Task: estimate the PET-OMAD-S (machine-learned potential) result for Li8GeO6 (P6_3cm) (+3% uniaxial deformation along [1-100]).
Answer: volume per atom 9 Å3/atom
Experiment gives unstrained Li8GeO6 (P63cm) a volume of 9.37 Å³/atom (diffraction).

Q: What does PET-OMAD-S (machine-learned potential) give for ordered Hf0.5Ti0.5O2 (C2/m) (-0.8% equibiaxial strain in (001))?
A: The total energy per atom referenced to zero strain is 1.451 meV atom⁻¹ and the avg. in-plane stress (+ = tension) is -2.279 GPa.

Task: estimate the GGA-PBEsol result for magnesium cadmium zinc oxide (Mg2CdZnO4) (C2/m).
Answer: electron effective mass 0.24 m₀

Q: What does GGA-PBE give for Ta3VO10 (Amm2) (+2.25% biaxial strain in the (100) plane)?
A: The a is 7.064 angstrom, the b is 7.267 angstrom, the lattice parameter c is 9.558 angstrom, the volumetric mass density is 5.102 g/cm³, the mean nearest-neighbour distance is 1.838 angstrom and the minimum distance from V to its nearest neighbors is 1.733 angstrom.

Task: estimate the GGA-PBE result for Sc2InAlO6 (R3) (R3 order with 77% unlike pairs).
Answer: volume per atom 11 Å3/atom

Q: What does GGA-PBEsol give for TaMo3CN (Cm) (+0.75% equibiaxial strain in (001))?
A: The volume per atom is 12 Å3/atom.

Q: What does GGA-PBE give for chromium iron cobalt silicide (CrFeCoSi) (F-43m) (remark: doubtful)?
A: The net magnetization is 0.7 μB per atom.
When CrFeCoSi (alloy, Fm-3m) is measured, the saturation moment per atom is 0.705 μB (saturation magnetization).

Task: estimate the rVV10 result for ordered SnS0.5Se0.5 (Pmn2_1).
Answer: volumetric mass density 5.269 g/cm³, mean nearest-neighbour distance 2.747 angstrom, a 4.157 angstrom, b 11.70 angstrom, lattice parameter c 4.516 angstrom and average distance from the Sn site to its 3 nearest neighbors 2.768 angstrom